Computed values

## BeRh2O4 [#62]
r2SCANh results
calculated minimum direct band gap: 2.42 eV
D_calc: 6.91 g/cm^3
decomposition energy ΔE_d (compound minus competing phases): -33 meV atom⁻¹

## ScAlW3O12 [#198]
HSE results
calculated minimum direct band gap: 5.86 eV

## NaNi2AlO6 [#12]
r²SCAN results
calculated minimum direct band gap: 2.04 eV

## Bi4TeSe5 [P2/m]
HSE results
calculated minimum direct band gap: 0.95 eV

## InSbO4 [#109]
r²SCAN results
calculated minimum direct band gap: 1.14 eV

## Li2WO4·H2O [#9]
HSE results
calculated minimum direct band gap: 6.80 eV
calculated band gap with SOC: 6.71 eV

## Sr2Au2O7 [Imma]
HSE results
calculated minimum direct band gap: 1.17 eV

## AgZn2AlSe3S [#8]
HSE results
calculated minimum direct band gap: 2.46 eV

## Bi2MgO6 [#87]
HSE results
calculated minimum direct band gap: 2.20 eV
expt.: Bi2MgO6 (P42/mnm): band gap = 1.8 eV (powder, optical band gap)

## Cs2(S7O22)(SO3) [P1]
HSE results
calculated minimum direct band gap: 6.33 eV

## LuYO2(O2) [#8]
HSE results
calculated minimum direct band gap: 5.93 eV
calculated band gap with SOC: 5.82 eV

## Cu2MgSiTe4 [I-42m]
HSE results
calculated minimum direct band gap: 1.65 eV
calculated band gap with SOC: 1.35 eV